compound & symmetry & system & method & result & observed \\
\hline
HfSi$_{2}$Ti & R-3m & vanadium substitutional on Ti, substitution level 1/8 & PBEsol & a 3.779 Å; cell length c 16.51 Å; ⟨d⟩ from the doped site to its 6 NNs 2.466 Å; ΔV$_{atom}$/V$_{atom}$ -0.833 % & - \\
CdCl$_{4}$Zn & C2/m & - & PBE+D3(BJ) & a 11.82 Å; b-axis length 3.684 Å; cell length c 6.445 Å; theoretical density 3.851 g/cm3; mean nearest-neighbour (NN) spacing 2.507 Å; conventional unit cell angle β 100.9 ° & - \\
OZn & - & Cl substitutional on O, substitution level 1/18 & PBEsol & a 3.272 Å; cell length c 5.308 Å; ⟨d⟩ from the doped site to its 4 NNs 2.387 Å; ΔV$_{atom}$/V$_{atom}$ 3.739 % & - \\
Si & - & P on a lattice site, doped with 3.12% phosphorus & PBEsol & a 5.425 Å; ⟨d⟩ from the doped site to its 4 NNs 2.334 Å; ΔV$_{atom}$/V$_{atom}$ -0.868 % & - \\
GaInO3 & R3 & - & PBEsol & a 5.346 Å; cell length c 14.02 Å; theoretical density 6.675 g/cm3; mean nearest-neighbour (NN) spacing 2.002 Å; average distance from In to its 6 nearest neighbors 2.197 Å & - \\
zircon-type GeO$_{4}$Th & - & La substitutional on Th, substitution level 1/6 & r²SCAN & a 7.261 Å; cell length c 6.590 Å; ⟨d⟩ from the doped site to its 8 NNs 2.481 Å; ΔV$_{atom}$/V$_{atom}$ 0.589 % & - \\
VZrTiN3 & P3m1 & - & PBEsol & a 3.040 Å; cell length c 7.378 Å & - \\
Ge3Si7 & Cm & - & PBEsol & a 6.749 Å; b-axis length 3.897 Å; cell length c 16.05 Å & - \\
Be$_{4}$HfSi$_{4}$Ti$_{3}$ & P2/m & - & PBEsol & a 6.356 Å; b-axis length 3.666 Å; cell length c 6.588 Å & - \\
Ni$_{6}$Pt$_{3}$TaTi$_{2}$ & Pmm2 & Cu substitutional on Ni (site 6 of 6), doped with 16.7% copper & LDA & a 3.730 Å; b-axis length 3.710 Å; cell length c 10.92 Å; ⟨d⟩ from the doped site to its 12 NNs 2.630 Å; ΔV$_{atom}$/V$_{atom}$ 1.135 % & - \\
trigonal Al4 S1 Se1 Te2 & P3m1 & aluminum-site tin (Sn_Al) (site 2 of 4), site fraction 1/16 & PBE+D3(BJ) & a 3.882 Å; cell length c 16.40 Å; ⟨d⟩ from the doped site to its 4 NNs 2.687 Å; ΔV$_{atom}$/V$_{atom}$ 0.802 % & - \\
CoFeNiPt & Pmmm & Al substitutional on Ni, doped with 12.5% aluminum & PBEsol & a 3.595 Å; b-axis length 3.587 Å; cell length c 3.723 Å; ⟨d⟩ from the doped site to its 12 NNs 2.605 Å; ΔV$_{atom}$/V$_{atom}$ 0.754 % & - \\
HfZr2TiO8 & I-4 & - & PBEsol & a 5.011 Å; cell length c 10.36 Å & - \\
B33 ZrNi & Cmcm & Mn substituting for Ni, 25% Mn & PBEsol & a 3.281 Å; b-axis length 9.619 Å; cell length c 4.075 Å; ⟨d⟩ from the doped site to its 9 NNs 2.662 Å; ΔV$_{atom}$/V$_{atom}$ -0.523 % & - \\
O$_{4}$TiV & P-42$_{1}$m & - & PBEsol & a 4.562 Å; cell length c 5.771 Å & - \\
AgAsSr & P6$_{3}$/mmc & Mg substitutional on Ag, substitution level 1/8 & r²SCAN & a 4.557 Å; cell length c 8.382 Å; ⟨d⟩ from the doped site to its 3 NNs 2.581 Å; ΔV$_{atom}$/V$_{atom}$ 0.849 % & - \\
Mo4Se5Te3 & P3m1 & Sb substituting for Se (site 2 of 5), 1 in 15 & PBE+D3(BJ) & a 3.366 Å; cell length c 26.05 Å; ⟨d⟩ from the doped site to its 3 NNs 2.719 Å; ΔV$_{atom}$/V$_{atom}$ 0.138 % & - \\
CrB-type IrTh & - & Ga substitutional on Ir, substitution level 1/12 & r²SCAN & a 3.941 Å; b-axis length 11.40 Å; cell length c 4.223 Å; ⟨d⟩ from the doped site to its 9 NNs 3.064 Å; ΔV$_{atom}$/V$_{atom}$ 1.137 % & - \\
cubic SrF2 & Fm-3m & Ba substituting for Sr, 1 in 8 & PBEsol & a 5.810 Å; ⟨d⟩ from the doped site to its 8 NNs 2.608 Å; ΔV$_{atom}$/V$_{atom}$ 2.882 % & - \\
C15 HfZn$_{2}$ & Fd-3m & - & PBEsol & a 7.234 Å & a = 7.32 Å (diffraction) \\
AsCd$_{2}$I & R3m & - & PBEsol & a 4.480 Å; cell length c 22.55 Å; theoretical density 5.425 g/cm3; mean nearest-neighbour (NN) spacing 2.662 Å; closest atom–atom distance 2.534 Å & - \\
CGe$_{2}$Si$_{4}$ & Cm & Mg substitutional on Si (site 1 of 8), substitution level 1/16 & LDA & a 12.32 Å; b-axis length 3.516 Å; cell length c 11.21 Å; mean separation between the doped site and its nearest neighbour (NN) 2.081 Å; ΔV$_{atom}$/V$_{atom}$ 0.925 % & - \\
SnTe$_{8}$Ti$_{2}$Zr & P2/m & - & PBE+D3(BJ) & a 6.378 Å; b-axis length 7.802 Å; cell length c 6.774 Å; theoretical density 6.535 g/cm3; mean nearest-neighbour (NN) spacing 2.796 Å; conventional unit cell angle β 90.46 ° & - \\
MgTe & P6422 & - & r²SCAN & a 4.445 Å; cell length c 10.50 Å; theoretical density 4.210 g/cm3; mean nearest-neighbour (NN) spacing 2.829 Å; closest atom–atom distance 2.829 Å & MgTe (wurtzite, P63mc): density 3.86 g/cm³ (calculated (X-ray) density) \\